{"formula": "Sc3SbGa4O12", "sg": "P2", "xc": "DFT (PBEsol)", "cell volume per atom [Å³/atom]": 11.9}
{"formula": "CsK3Zn2Se4", "sg": "Cm, #8", "xc": "DFT (PBEsol)", "Voigt–Reuss–Hill shear modulus [GPa]": 9.03, "Hill-averaged Young's modulus [GPa]": 23.77, "VRH Poisson's ratio": 0.317, "longitudinal sound speed in the polycrystalline material [km s⁻¹]": 2.975, "polycrystalline transverse sound velocity [km s⁻¹]": 1.540}
{"formula": "YVO4", "sg": "P4/nbm", "xc": "DFT-LDA", "E_form [eV per atom]": -3.40}
{"formula": "Ti4ZrV3C4", "sg": "R3m, #160", "xc": "r2SCAN meta-GGA", "cell volume per atom [Å³/atom]": 12.8}
{"formula": "ZrSn2S2Se4", "sg": "P3m1, #156", "case": "-1.2% uniaxial strain along [0001]", "xc": "r²SCAN+D3(BJ)", "average lateral strain [%]": 0.101}
{"formula": "Ti6GaAs2", "sg": "P-62m, #189", "xc": "mBEEF", "DOS near EF (about ±0.2 eV) [states/eV per atom]": 0.406}
{"formula": "AlB5N6", "sg": "P3m1, #156", "case": "at 10 GPa", "xc": "r2SCAN meta-GGA", "a-axis length [Å]": 2.619, "c-axis lattice parameter [Å]": 13.04, "ρ_calc [g/cc]": 3.540, "mean nearest-neighbor separation [Å]": 1.563, "d_min(B–first shell) [Å]": 1.517, "largest B–ligand distance in the first coordination shell [Å]": 1.602}
{"formula": "Cd2SSe", "sg": "P-4m2, #115", "xc": "Stillinger-Weber (force field)", "cell volume per atom [Å³/atom]": 26.2}
{"formula": "Zn4SSe3", "sg": "P3m1, #156", "case": "at 4.5 GPa", "xc": "DD-RSH-CAM", "theoretical direct band gap [eV]": 3.328}
{"formula": "lithium stannate (Li2SnO3)", "sg": "Cmc21, #36", "xc": "r2SCAN meta-GGA", "ρ_calc [g/cc]": 4.210, "mean nearest-neighbor separation [Å]": 1.940, "a-axis length [Å]": 9.972, "unit-cell edge length b [Å]": 5.595, "c-axis lattice parameter [Å]": 5.106, "average Sn-site bond length (4 nearest neighbors) [Å]": 1.974, "observed": "Li2SnO3 (β, C2/c): density = 4.98 g/cm³ (single crystal, X-ray density, X-ray diffraction)"}
{"formula": "In4GaPAs4", "sg": "Imm2, #44", "xc": "DFT-LDA", "E_form [eV per atom]": -0.22}
{"formula": "La2AsTe", "sg": "R-3m, #166", "case": "-1% biaxial strain in the (11-20) plane", "xc": "r²SCAN+SOC", "DOS near EF (about ±0.2 eV) [states/eV per atom]": 0.435, "average Fermi velocity [10⁵ m/s]": 5.481, "total energy per atom referenced to zero strain [meV per atom]": 2.393, "half-trace of the in-plane stress tensor (compression negative) [GPa]": -1.217}
{"formula": "YInGa", "sg": "P3m1, #156", "xc": "DFT (PBEsol)", "E_form [eV per atom]": -0.55}
{"formula": "rhombohedral indium monoselenide", "case": "at 4.5 GPa", "xc": "evGW0@r²SCAN", "theoretical band gap Eg [eV]": 1.52, "observed": "InSe (R3m) at ambient pressure: band gap = 1.26 eV (300 K, Photoluminescence)"}
{"formula": "RbLiGeF6", "sg": "P312, #149", "case": "on the lattice of CsLiGeF6", "xc": "DFT (PBEsol)", "remark": "without LO-TO splitting", "top zone-centre optical mode [cm⁻¹]": 580}
{"formula": "Sc4TiVNi6", "sg": "C2/m", "case": "at 10 GPa", "xc": "r²SCAN+rVV10", "DOS near EF (about ±0.4 eV) [states/eV per atom]": 0.726}
{"formula": "sodium ozonide (NaO3)", "sg": "P21, #4", "case": "+0.5% uniaxial strain along [001]", "xc": "DFT (PBEsol)", "cell volume per atom [Å³/atom]": 13.4, "observed": "unstrained NaO3 (Imm2): volume = 13.33 Å³/atom (diffraction)"}
{"formula": "TiIr2Zn", "sg": "P4/mmm, #123", "xc": "r2SCAN meta-GGA", "DOS near EF (about ±0.2 eV) [states/eV per atom]": 0.129, "ħω_p (directional average) [eV]": 2.802, "free-carrier plasma energy in the ab plane [eV]": 2.468, "Drude plasma energy ħω_p along the c axis [eV]": 3.372, "mean ρ0 × λ over crystal directions [10⁻¹⁶ Ω m²]": 40.68, "bulk resistivity × MFP, basal plane [10⁻¹⁶ Ω m²]": 50.86}
{"formula": "FeB-type HfSi", "sg": "Pnma", "xc": "WC", "DOS near EF (about ±0.4 eV) [states/eV per atom]": 0.267}
{"formula": "PdSn2", "sg": "Fm-3m, #225", "case": "-3% uniaxial strain along [001]", "xc": "HSE06 hybrid DFT", "remark": "doubtful", "total energy per atom referenced to zero strain [meV per atom]": 3.048}
{"formula": "Pd4Zn2GaSn", "sg": "P4/mmm, #123", "xc": "r2SCAN meta-GGA", "DOS near EF (about ±0.2 eV) [states/eV per atom]": 0.366}
{"formula": "LiLaTe2", "sg": "P-3m1, #164", "xc": "DFT (PBEsol)", "C13 [GPa]": 12.37, "C33 [GPa]": 59.10, "C44 [GPa]": 17.63, "VRH Poisson's ratio": 0.239, "longitudinal sound speed in the polycrystalline material [km s⁻¹]": 3.189, "polycrystalline transverse sound velocity [km s⁻¹]": 1.868}
{"formula": "Au4MnCu", "sg": "P2/m", "xc": "HISS", "DOS near EF (about ±0.4 eV) [states/eV per atom]": 0.229, "spin polarization near EF [%]": -9.30, "maximum site-projected spin moment [μB]": 4.609}
{"formula": "Li2BaTiO4", "sg": "I-42m, #121", "xc": "HSE06 hybrid DFT", "cell volume per atom [Å³/atom]": 13.3}